DFT results

- Hg₂Be₄S₃Se₃ (space group P3m1): MACE-MPA-0+D3(BJ) (machine-learned potential) stiffness matrix element C44 29.30 GPa, Poisson's ratio (Voigt–Reuss–Hill average) 0.312, longitudinal acoustic velocity (polycrystalline average) 4.707 km s⁻¹, polycrystalline transverse sound velocity 2.461 km s⁻¹, θD from elastic constants 307.1 K
- barium platinum nickel oxide Ba₂PtNiO₆ (space group Fm3̄m): mBEEF magnetic moment 0.40 Bohr magnetons per atom
- lithium iridium tin oxide LiIrSn₂O₆ (space group R3): DFT-PBEsol calculated band-gap energy 0.00 eV
- strontium ruthenium iron oxide Sr₃RuFe₂O₉ (space group P4/mmm): DFT-r2SCAN ΔEf -2.24 eV per atom
- gold silver silicide Au₄Ag₄Si (space group I4/mmm): DFT-HSE06 (remark: doubtful: it relaxed to a cell whose proportions differ from the given one's by over 8%) density of electronic states g(E) within roughly 0.2 eV on either side of the Fermi level 0.213 states/eV per atom
- rubidium erbium sulfide RbErS₂ (space group R3̄m), under uniaxial strain of +2% in the [11̄00] direction: DFT-PBEsol V/N 26.4 Å3/atom [lab value: unstrained RbErS2 (R-3m): volume 26.67 Å³/atom (293 K, diffraction)]
- Ru₅Pt₄ intermetallic (space group I4/mmm), under uniaxial strain of +3% in the [110] direction: DFT-PBEsol density of electronic states g(E) within roughly 0.2 eV on either side of the Fermi level 0.883 states/eV per atom, total energy per atom referenced to zero strain 14.30 meV per atom, σ_uniaxial (tensile > 0) 10.84 GPa
- yttrium indium selenide Y₇In₂Se₃ (space group C2/m), +3% equibiaxial strain in (001): DFT-r2SCAN longest Se–X distance (X = first-shell neighbor) 2.941 Å, perpendicular strain ε⊥ along the (001) normal -2.831 %